Simulation summary

MgIn2AlSn2 (Ibam)
functional: SOGGA11
remark: doubtful: it includes the strain energy of another functional's geometry
ΔEf: -0.10 eV per atom

Sn2Ge5Te7 (R-3m, rhombohedral), -2% uniaxial strain along [0001]
functional: DFT (LDA)
remark: doubtful: so small a gap may close between the k-points
theoretical energy band gap: 0.08 eV

CaPb2Te3 (C2/c)
functional: DFT-PBEsol
ΔEf: -0.79 eV per atom

LaLiCu2Ni2 (P-3m1, trigonal), -1% biaxial strain in the (10-10) plane
functional: PET-MAD-S 1.6 (machine-learned potential)
strain energy per atom: 1.039 meV/atom
average in-plane normal stress (+ tensile, − compressive): -0.968 GPa

Sr3PbH2 (Cmcm, orthorhombic)
functional: DFT-PBEsol
volume per atom: 26.5 Å³ per atom

PrRhNiSnSb (P4/nmm, tetragonal)
functional: PET-OMat-S (machine-learned potential)
elastic modulus C44: 53.58 GPa
Poisson's ratio (Voigt–Reuss–Hill average): 0.320
polycrystalline longitudinal sound velocity: 4.301 km s⁻¹
speed of sound (shear waves, polycrystal): 2.214 km s⁻¹
elastic-constant Debye temperature TD: 269.2 K

Yb2FeH6 (Fm-3m, cubic)
functional: PET-OMat-S (machine-learned potential)
remark: without LO-TO splitting
highest-frequency Γ mode without LO–TO splitting: 1423 cm⁻¹

delafossite AgAlO2 (R-3m), +1.5% uniaxial strain along [11-20], other dimensions held
functional: WC
theoretical energy band gap: 1.46 eV
measured: unstrained AgAlO2 (3-layer polytype, R-3m): band gap = 3.2 eV (powder, diffuse reflectance)

C20H8I2Mn2O8S2 (P-1, triclinic)
functional: LDA+U
electron band mass: 2.67 m0

SrCaMg2Cu4 (P4/mmm, tetragonal), -2% uniaxial strain along [100]
functional: DFT (r2SCAN)
length of lattice vector c: 26.70 angstrom
crystallographic density Dx: 4.546 g/cm3
mean nearest-neighbour (NN) spacing: 2.738 angstrom
shortest Cu–neighbor distance in the first coordination shell: 2.488 angstrom
maximum first-shell bond length around copper: 2.748 angstrom
mean strain normal to the load axis: 0.810 %

UCu5 (F-43m)
functional: DFT (r2SCAN)
ΔEf: 0.15 eV per atom

B3 BeTe, +4.5% shear strain between [110] and [001]
functional: r²SCANh
theoretical energy band gap: 2.58 eV
measured: unstrained BeTe (zincblende, F-43m): band gap = 2.7 eV